First-principles data

Q: What does MS2 give for LaAgZn2 in Fm-3m?
A: The density of states within about 0.2 eV of the Fermi level is 0.420 states/eV per atom and the mean Fermi velocity is 4.815 10⁵ m/s.

Q: What does PBEsol give for RbInTe in Cmcm?
A: The energy of formation is -0.64 eV per atom.

Q: What does r2SCAN+rVV10 give for Rh4CoAl5 in P4/mmm?
A: The energy of formation is -1.03 eV per atom.

Q: What does rev-vdW-DF2 give for C₂₆H₁₀F₄S₄ in P2₁/c (at p = 2 GPa) (remark: doubtful: the cell isn't fully relaxed)?
A: The hole mass (harmonic mean over directions) is 3.808 m_e.

Measurements on unstrained AgIn2 (I4/mcm) find a volume of 22.17 Å³/atom (diffraction).
Q: What does HSE06 give for phi-AgIn2 in I4/mcm (-0.75% uniaxial strain along [001])?
A: The volume is 22.6 Å³ per atom.

Task: estimate the HSE12 result for GaSiO3 in P-31m.
Answer: calculated band gap 5.87 eV

Q: What does BEEF-vdW give for LiAuSe in Cmcm (remark: doubtful: it relaxed to a cell whose proportions differ from the given one's by over 8%)?
A: The hole mass (harmonic mean over directions) is 1.197 m_e, the shear modulus (Hill average) is 5.90 GPa, the Young's modulus (Hill average) is 16.27 GPa, the Poisson's ratio (Hill average) is 0.380 and the longitudinal speed of sound in a polycrystal is 2.241 km/s.

Q: What does r2SCAN give for BaHSeI in P6₃mc?
A: The elastic Debye temperature is 119.6 K.